First-principles data

AlPt6Zr (P4/mmm); DFT-r2SCAN; volume per atom: 16 Å³/atom
Nb3Ti3C4 (P3m1), on the lattice of Ti3Cr3C4; DFT-HSE06; near-Fermi-level density of states (DOS, window half-width ≈ 0.2 eV): 0.374 states/eV per atom
rock-salt potassium bromide, +1.5% uniaxial strain along [111]; DFT-HSE06; computed E_g^dir: 5.514 eV [measured: unstrained KBr (Fm-3m): band gap = 7.4 eV]
Ir5Lu2B4 (Fmmm); HSEsol+SOC; volume per atom: 13 Å³/atom
ZnFe8Zr3 (R3m), spins alternating (11-20) planes; DFT-PBEsol; total magnetic moment per atom: 0.0 μB/atom
CdI2-type hafnium diselenide, +3.38% shear strain between [11-20] and [1-100]; evGW@r2SCAN; computed energy gap: 1.4 eV [measured: unstrained HfSe2 (P-3m1): band gap = 1.13 eV]
GaHg2NaO4 (I-42m); DFT-HSE06; CBM effective mass: 0.20 mₑ
Sn4S5Te3 (P3m1), -1% uniaxial strain along [1-100]; r2SCAN+D3(BJ); volume per atom: 26 Å³/atom